Calculated properties

Crystal	Symmetry	System	Functional	Remark	Result	measured
TiRhAs	-	(110) surface slab, around 8 Å in thickness, indices relative to the ordered structure's axes, outermost As exchanged for P	HSE03	-	E_vac − E_CBM 3.70 eV	-
SrS	-	(001) film, about 15 Å thick, with Pb for the outermost Sr	DFT-PBEsol	-	computed minimum direct band gap 1.272 eV	-
Y3Pt2PdIn2Sn	Amm2	-	DFT-r2SCAN	-	volume 21.6 Å3/atom	-
Nb5Mo	#123	-	DFT-PBEsol	-	lowest q = 0 optical phonon frequency ν_opt (minus sign if imaginary) 57.09 cm⁻¹	-
YScN2	#47	-	HSEsol	-	orientationally averaged effective hole mass (harmonic average) 0.353 m_0	-
PdAu2Sn4(110) slab	#12	d_slab = 7.8 Å	DFT-HSE06	-	electron work function 4.35 eV	-
Ag2PO4	Fddd	S substituting for P, 1 in 6	AM05	-	electronic density of states near the Fermi level (within about 0.4 eV) 0.339 states/eV per atom	-
Zr6VGa2	-	(10-10) film, about 13 Å thick (on the ordered crystal's own axes), with Sn for the outermost Ga	DFT-r2SCAN	-	electronic density of states near the Fermi level (within about 0.2 eV) 1.096 states/eV per atom	-
La5SnTe4	#87	-	DFT-r2SCAN	-	heat of formation -1.71 eV/atom	-
dehydroxylated pyrophyllite (Al2Si4O11)	P-1	-	rev-vdW-DF2	-	volume 13.1 Å3/atom	volume = 13.06 Å³/atom (diffraction)
BiRhBr6	-	two-dimensional crystal	DFT-r2SCAN	-	lattice parameter a 6.895 Å; vertical height h between the lowest and highest atoms 2.995 Å	-
Rb2Cu2HfTe4	#21	-	DFT-PBEsol	-	computed max. energy gap near EF 1.194 eV; computed E_gap (HOMO-LUMO) 1.194 eV	-
WMo2S6	Cm	neutral S vacancy (site 2 of 4), 36-atom cell, from the pure elements	HSE06+D3(BJ)	doubtful: it includes the strain energy of another functional's geometry	E_f 3.82 eV	-
Th7Te12	#174	neutral interstitial nitrogen, 38-atom cell, Te-rich growth conditions	PET-MAD-S 1.6 (machine-learned potential)	-	E_f -3.54 eV	-
ordered Mg0.5Cd0.5Te	#12	neutral cadmium on the tellurium site (next to 4 Cd and 2 Mg), 48-atom simulation cell, with respect to the elemental phases	DFT-HSE06	doubtful: it includes the strain energy of another functional's geometry	E_f 1.38 eV	-
Ga3Al2B3P8	#16	-	MS2	-	volume 16.7 Å3/atom	-